Calculated properties

trigonal Al4In4AsN7 [P3m1] / PET-OMat-S (machine-learned potential) / volume per atom: 14.6 Å^3/atom
NaCl-type tin monotelluride, (110) surface plane, film 13.6 angstroms in thickness / LDA / E_vac − E_CBM: 4.22 eV [experiment: SnTe (Fm-3m): electron affinity 4.2 eV (8e+20 carriers per cm³, from Al-Al2O3-SnTe junction, tunnelling)]
tetragonal yttrium iridium cobalt silicide YIrCoSi2 [I-4m2], (100) surface plane, film 6.0 angstroms in thickness / PBE / density of states within about 0.2 eV of the Fermi energy: 0.720 states/eV per atom
Ca2F3Cl [R3m], (11-20) surface, 3.9 Å film / PBE / E_vac − E_CBM: 1.76 eV
rocksalt magnesia, neutral vacancy on the Mg sublattice (V_Mg), 32-atom simulation cell / LDA / total spin moment per cell: 2 μ_B / maximum site-projected spin moment: 0.216 μ_B
monoclinic MoWSSe3 [Cm], 2D form, 1L / PBE (remark: doubtful) / E_vac − E_CBM: 3.83 eV
BiSb3Se5S [Pm] / rev-vdW-DF2 / mean interatomic distance between selenium and its 3 nearest neighbouring atoms: 2.900 Å / mean interatomic distance between sulfur and its 3 nearest neighbouring atoms: 2.701 Å
GaAl [Pm] / PET-OMat-S (machine-learned potential) / volume per atom: 17.6 Å^3/atom
ScAlO3 [R3c] / MACE-MPA-0 (machine-learned potential) / GH: 102.8 GPa / aggregate Young's modulus Y (VRH): 259.0 GPa / highest Gamma-point phonon wavenumber of the calculated cell: 693.8 cm^-1 / energy of mixing ΔE_mix (reference states: Sc2O3 and Al2O3, both in space group R-3c): 28.95 meV per atom / ν (Hill average): 0.260 / longitudinal sound speed in the polycrystalline material: 8.927 km s⁻¹ [experiment: ScAlO3 (Pnma): longitudinal speed of sound 9.25 km/s (polycrystal, bulk density 4.15 g/cm3); ScAlO3 (perovskite, Pnma): shear modulus 140 GPa (isotropic aggregate value)]
orthorhombic Sn2MgGe3O6 [Pmm2] / HSEsol / theoretical bandgap: 1.33 eV
monoclinic HfTiO4 (hafnium titanate) [P2/c] / PBE+U / volume per atom: 13.1 Å^3/atom
Ta-Ga compound TaGa3, slab model of the (100) surface, thickness: approx. 10 Å / PBEsol / density of states within about 0.2 eV of the Fermi energy: 0.430 states/eV per atom
monoclinic Sn3S2Se4 [Cm], 2D form, 2-layer / r2SCAN (remark: doubtful) / E_vac − E_CBM: 5.18 eV
YOCl (yttrium oxychloride), 2D form / HSE06@PBE / theoretical bandgap: 6.73 eV
tetragonal Ta-Mo compound TaMo4 [I4/m], Zr replacing Ta (Zr_Ta), on 1 of 5 sublattice sites / LDA / cell length a: 7.040 Å / unit cell dimension c: 3.148 Å / average bond length at the dopant site (8 nearest neighbors): 2.767 Å / volume change per atom: 0.653 %
SiGe5N8 [I-4] / r2SCAN / volume per atom: 11.0 Å^3/atom
L12 In3Y / r2SCAN+rVV10 (remark: doubtful) / density of states within about 0.2 eV of the Fermi energy: 0.449 states/eV per atom / ⟨vF⟩: 6.704 10⁵ m/s
Hf2ZrS2Se4 [Cm], sheet, 1 layer / r2SCAN+D3(BJ) (remark: doubtful) / electron effective mass m*: 0.43 m_0
zincblende SiGe / LDA / theoretical largest energy gap near the Fermi level: 0.493 eV / theoretical energy gap between occupied and unoccupied states: 0.493 eV [experiment: Si0.5Ge0.5 (alloy, amorphous): optical gap 1.45 eV (film, hydrogenated a-Si,Ge:H, about 50 at.% Ge, glow discharge, Tauc plot)]
Y2PBr3 [P4/mmm] / PBEsol / volume per atom: 28.8 Å^3/atom
SrPd2Ge2 [I4/mmm], neutral Pd vacancy, 25-atom cell, from the pure elements / PET-OMAD-S (machine-learned potential) / defect formation energy: 1.47 eV
cubic copper silver chloride CuAg3Cl4 [P-43m] / WC / theoretical largest energy gap near the Fermi level: 0.393 eV / theoretical energy gap between occupied and unoccupied states: 0.393 eV
orthorhombic yttrium scandium indium nitride Y2ScInN4 [Pmmm] / SevenNet-0 (machine-learned potential) / ΔEf: -1.28 eV/atom
GaTe (gallium(II) telluride), S replacing Te (S_Te) in a sheet, on 1 of 18 sublattice sites / HSE06 (remark: doubtful) / ionization potential (IP): 5.71 eV
Li2AuGa [F-43m] / SevenNet-0 (machine-learned potential) / volume per atom: 15.3 Å^3/atom [experiment: volume 14.81 Å³/atom (diffraction)]
cubic titanium dihydride, (110) surface plane, film 7.7 angstroms in thickness / RPBE / work function φ: 2.55 eV
triclinic InAlGa10P10As2 [P1], neutral As self-interstitial (As_i), 24-atom simulation cell / r2SCAN+D3(BJ)-ATM (remark: doubtful: the moment doesn't fit the electron count, so bands are partly filled on this k-mesh) / theoretical energy gap between occupied and unoccupied states: 0.000 eV
beta-Si3N4 [P63/m], (0001) surface, 7.3 Å film / PBEsol / surface energy σ: 2.91 J m-2 [experiment: Si3N4 (phase not stated): mean surface energy 1.8 J/m² (clean powder surface)]
trigonal Ga3InTe2Se2 [P3m1] / HSE03 (remark: doubtful: the step to a band edge, which was taken from another method's bands, may not hold here) / theoretical largest energy gap near the Fermi level: 0.262 eV / theoretical energy gap between occupied and unoccupied states: 0.262 eV
MnP-type PtGe [Pnma], (001) surface, 12.2 Å film / SCAN (remark: doubtful: it includes the strain energy of another functional's geometry) / surface energy σ: 1.32 J m-2
cubic scandium titanium nitride Sc3TiN4 [Pm-3m] / PBE / ΔEf: -1.86 eV/atom
monoclinic titanium niobium nitride Ti4NbN5 [C2/m], neutral vacancy on the N sublattice (V_N) (next to 1 Nb and 5 Ti), supercell size: 30 atoms, reference: pure elements / PET-MAD-S 1.6 (machine-learned potential) / defect formation energy: 2.26 eV